Ga2SeS, 2D form / DFT-LDA (remark: doubtful) / E_vac − E_CBM: 4.1 eV
Sn2Si3C4Ge [Cm] / rSCAN (remark: doubtful) / electronic density of states near the Fermi level (within about 0.4 eV): 0.171 states/eV per atom
alpha-Ta(110), t_film = 9.4 Å / r²SCAN / electronic density of states near the Fermi level (within about 0.2 eV): 1.237 states/eV per atom
BaCu2Se2 [I4/mmm], V_Se^{0}, 25-atom supercell / optB88-vdW / theoretical largest Eg near the Fermi energy: 0.717 eV / theoretical HOMO-LUMO gap: 0.717 eV [experimental value: undoped BaCu2Se2 (Pnma): band gap 1.63 eV (diffuse reflectance)]
MgPdO2(10-10) [R-3m], t_film = 3.5 Å / DFT-LDA (remark: doubtful: it includes the strain energy of another functional's geometry) / surface energy per unit area: 1.3 J m⁻²
Al7P2As2Sb3 [R3m] / MACE-MPA-0 (machine-learned potential) / G_VRH: 29.55 GPa / Young's modulus E in the Hill approximation: 77.73 GPa / elastic modulus C11: 113.7 GPa / elastic modulus C12: 48.17 GPa / elastic modulus C13: 46.04 GPa / elastic modulus C33: 123.5 GPa
Cd2SSe(11-20) [P3m1], t_film = 8.6 Å / PBE+D3(BJ) / ionization energy: 6.0 eV
Co2PtSi6(10-10) [P-3m1], t_film = 9.9 Å / GGA-PBEsol / E_vac − EF: 5.0 eV
Ga3PAsSb(11-20) [P3m1], t_film = 4.1 Å / DFT-LDA (remark: doubtful: it includes the strain energy of another functional's geometry) / surface energy per unit area: 0.6 J m⁻²
CoPtGeSi(100) [Pmn21], t_film = 7.0 Å / GGA-PBEsol / theoretical band gap: 0.0 eV
Ta6CN2 [P312] / GGA-PBE / electronic density of states near the Fermi level (within about 0.4 eV): 0.315 states/eV per atom / G_VRH: 152.2 GPa / Young's modulus E in the Hill approximation: 386.5 GPa / highest phonon frequency at q = 0 for the cell used in the calculation: 675.8 1/cm / ΔE_mix vs. P-31m Ta2N and P-31m Ta2C: -28.75 meV per atom
Ti2BC [P21/m], (100) surface, 13.1 Å film / GGA-PBEsol / electronic density of states near the Fermi level (within about 0.2 eV): 0.290 states/eV per atom
Ti3Ni [Pm-3m] / GGA-PBEsol / average volume per atom: 15 Å³ per atom
HfZrGeSnO8 [I-4], neutral Li interstitial, 24-atom cell, from the pure elements / GGA-PBE (remark: doubtful: it includes the strain energy of another functional's geometry) / formation energy: 1.0 eV
Sn6C5Ge [P3m1] / vdW-DF-cx / electronic density of states near the Fermi level (within about 0.4 eV): 0.188 states/eV per atom
SnSiGeO6 [P1] / r²SCAN / E_f: -2.1 eV/atom